Simulation summary

1. Ca2InO3F [P4/nmm]: GGA-PBEsol mean atomic volume 14.4 Å^3/atom
2. Ti2MoC2Si [P63mc]: PET-OMAD-S (machine-learned potential) mean atomic volume 11.6 Å^3/atom
3. ScAl3N4 [R3m], +0.75% biaxial strain in the (0001) plane: vdW-DF mean atomic volume 12.0 Å^3/atom
4. TaMnIrAl [F-43m], +1.5% uniaxial strain along [111]: BLYP mean atomic volume 15.0 Å^3/atom
5. TaZr3C2N2 [P-6m2]: MS1 mean atomic volume 12.0 Å^3/atom
6. Ba2Rh2Zn [R-3m], -2.4% biaxial strain in the (0001) plane: GGA-PBEsol mean atomic volume 30.7 Å^3/atom
7. chalcostibite CuSbS2: PET-OMat-S (machine-learned potential) mean atomic volume 21.2 Å^3/atom; vs expt.: volume = 20.69 Å³/atom (diffraction)
8. BaPb2S3 [P-3m1]: DFT-LDA mean atomic volume 26.9 Å^3/atom
9. MgCu2GeTeSe3 [Cm]: DFT-LDA mean atomic volume 23.4 Å^3/atom
10. CaCd2ZnSe4 [R3m], at 1 GPa: GGA-PBEsol mean atomic volume 27.5 Å^3/atom
11. P4SeTe5 [C2/m]: r2SCAN meta-GGA mean atomic volume 26.4 Å^3/atom
12. InCu2Sn4 [R-3m]: r²SCAN+SOC mean atomic volume 22.9 Å^3/atom